Task: estimate the PBEsol result for LiF [Fm3̄m, cubic].
Answer: cell volume per atom 8.0 Å^3/atom
Experimentally, LiF (Fm-3m) has a volume of 8.17 Å³/atom (diffraction).

Q: What does PW91 give for In₂HgAs₂Br₂ [C2, monoclinic]?
A: The cell volume per atom is 33.2 Å^3/atom.

Task: estimate the rev-vdW-DF2 result for HfNbCN [P4/mmm].
Answer: cell volume per atom 11.3 Å^3/atom

Task: estimate the MACE-MPA-0+D3(BJ) (machine-learned potential) result for ZrHfS₂Se₂ [P3̄m1, trigonal].
Answer: cell volume per atom 23.5 Å^3/atom

Task: estimate the MACE-MPA-0 (machine-learned potential) result for Ga₂PbCeO₆ [R32, rhombohedral] (ε_[0001] = -0.75%, uniaxial).
Answer: energy difference ΔE with respect to the unstrained lattice 0.464 meV/atom and uniaxial stress (tension positive) -1.624 GPa

Q: What does rev-vdW-DF2 give for WNbSe₂Te₂ [P3m1, trigonal] (under biaxial strain of +1.5% in the (0001) plane)?
A: The DOS within ~0.2 eV of E_F is 0.561 states/eV per atom, the energy difference ΔE with respect to the unstrained lattice is 4.802 meV/atom and the direction-averaged in-plane stress σ_ip (positive for tension) is 2.255 GPa.

Q: What does PET-OMat-S (machine-learned potential) give for FeB [Pnma, orthorhombic]?
A: The cell volume per atom is 8.0 Å^3/atom.
Experimentally, it has a volume of 8.23 Å³/atom (300 K, diffraction).

Q: What does rSCAN give for MnCl₂ [C2/m, monoclinic]?
A: The theoretical band gap is 2.99 eV.

Q: What does RPBE give for In3AuP4 [Pmmm]?
A: The enthalpy of formation is 0.28 eV atom⁻¹.

Task: estimate the PBEsol result for Ni₇IrSi₈ [Cm, monoclinic] (under 4 GPa).
Answer: DOS within ~0.4 eV of E_F 0.258 states/eV per atom

Task: estimate the PBE0@PBE result for a sheet of BaIn2Te4.
Answer: theoretical band gap 1.82 eV

Q: What does r²SCAN give for VHfSi₂ [Pmmm, orthorhombic]?
A: The DOS within ~0.2 eV of E_F is 0.650 states/eV per atom, the ⟨v_F⟩ is 4.230 10⁵ m/s, the G_VRH is 64.76 GPa, the isotropic Young's modulus in the Voigt–Reuss–Hill (VRH) scheme is 169.2 GPa, the Poisson's ratio (Hill) is 0.306 and the longitudinal acoustic velocity (polycrystalline average) is 5.423 km/s.

Task: estimate the PBEsol result for delafossite AlAgO₂ [R3̄m, rhombohedral] (ε_[0001] = -1.2%, uniaxial).
Answer: mean ε_trans 0.243 %

Task: estimate the PBE result for an isolated sheet of As₄S₃Se₃ (biaxial strain ε_∥ = -1%) (remark: doubtful).
Answer: CBM depth below vacuum 4.23 eV

Q: What does PBEsol give for tetragonal PbTiO3 [P4mm] (+4.5% uniaxial strain along [110]) (remark: doubtful)?
A: The lowest zone-center optical phonon frequency (negative if imaginary) is -56.10 cm^-1.

Task: estimate the PBE result for PbZrBa₂O₆ [P4/mmm, tetragonal].
Answer: bulk modulus B_0 126 GPa

Task: estimate the AM05 result for LiBS₂ [R3m, rhombohedral] (under 2 GPa).
Answer: orientationally averaged effective hole mass (harmonic average) 0.798 m₀

Q: What does PBE give for TaScO₄ [P4̄m2, tetragonal]?
A: The lowest zone-center optical phonon frequency (negative if imaginary) is -134.9 cm^-1 and the direction-averaged optical dielectric constant is 6.030.

Q: What does r²SCAN0 give for wurtzite CdSe [P6₃mc, hexagonal]?
A: The theoretical band gap is 2.70 eV.
Measurements on it find a band gap of 1.74 eV (300 K).

Task: estimate the r²SCAN result for In₂PSb [R3m, rhombohedral] (under 8 GPa).
Answer: cell volume per atom 27.0 Å^3/atom

Task: estimate the LDA result for WGeSi [Cmcm, orthorhombic] (ε_[100] = -0.8%, uniaxial).
Answer: DOS within ~0.2 eV of E_F 0.156 states/eV per atom, energy difference ΔE with respect to the unstrained lattice 1.321 meV/atom and uniaxial stress (tension positive) -3.653 GPa

Q: What does PBE+D3(BJ) give for SiC [P63/mmc]?
A: The orientationally averaged effective hole mass (harmonic average) is 0.657 m₀.
In the lab, SiC (6H, P63mc) shows a hole mass of 1 m_e.

Q: What does PBE give for TaAlBa₂O₆ [Fm3̄m, cubic]?
A: The enthalpy of formation is -3.12 eV atom⁻¹.

Q: What does GFN1-xTB (tight binding) give for B3 AlP (under biaxial strain of +0.75% in the (001) plane)?
A: The cell volume per atom is 21.7 Å^3/atom.

Task: estimate the PBEsol result for Nd₂O₂S [P3̄m1, trigonal] (remark: doubtful: the run may have ended in a false, metastable or unconverged electronic or spin state).
Answer: enthalpy of formation -3.09 eV atom⁻¹
In experiments on Nd2O2S (P-3m1), the formation enthalpy is -1734 kJ/mol (powder, average of compiled experimental values).

Q: What does PET-OMat-S (machine-learned potential) give for Ge₃Hf₃N₈ [P6̄, hexagonal]?
A: The C44 is 26.50 GPa, the Poisson's ratio (Hill) is 0.384, the longitudinal acoustic velocity (polycrystalline average) is 5.217 km/s, the transverse wave speed c_T in a polycrystalline solid is 2.266 km/s and the elastic-constant Debye temperature T_D is 309.5 K.

Q: What does PBEsol give for LuKS₂ [R3̄m, rhombohedral]?
A: The static dielectric constant is 12.0.

Q: What does MACE-MPA-0 (machine-learned potential) give for Fe₄Sr₄O₁₁ [Cmmm, orthorhombic] (uniaxially strained by -3% along [001], zero transverse strain)?
A: The energy difference ΔE with respect to the unstrained lattice is 9.809 meV/atom and the uniaxial stress (tension positive) is -8.357 GPa.

Q: What does PBE give for MnTe [P63/mmc] (remark: doubtful: it relaxed to a cell whose proportions differ from the given one's by over 8%)?
A: The electronic density of states at the Fermi level N(E_F) is 0.658 states/eV per atom, the ⟨v_F⟩ is 4.430 10⁵ m/s, the spin polarisation of the electronic states near the Fermi level is -1.48 % and the highest spin moment of any atom is 3.796 Bohr magnetons.
When MnTe (NiAs type, P63/mmc) is measured, the ordered moment is 5 μB (for Mn).

Q: What does PET-OMAD-S (machine-learned potential) give for Nb₃Cu₂S₆Te [Amm2, orthorhombic]?
A: The lowest zone-center optical phonon frequency (negative if imaginary) is 40.54 cm^-1.

Task: estimate the r²SCAN+rVV10 result for Ge₃ZrO₈ [Amm2, orthorhombic].
Answer: theoretical lowest direct band-gap energy E_dir 2.586 eV

Task: estimate the PBE result for InGaPSb [R3m] (on the lattice of InGaAsSb) (remark: without LO-TO splitting).
Answer: highest optical phonon frequency at Γ 292 cm^-1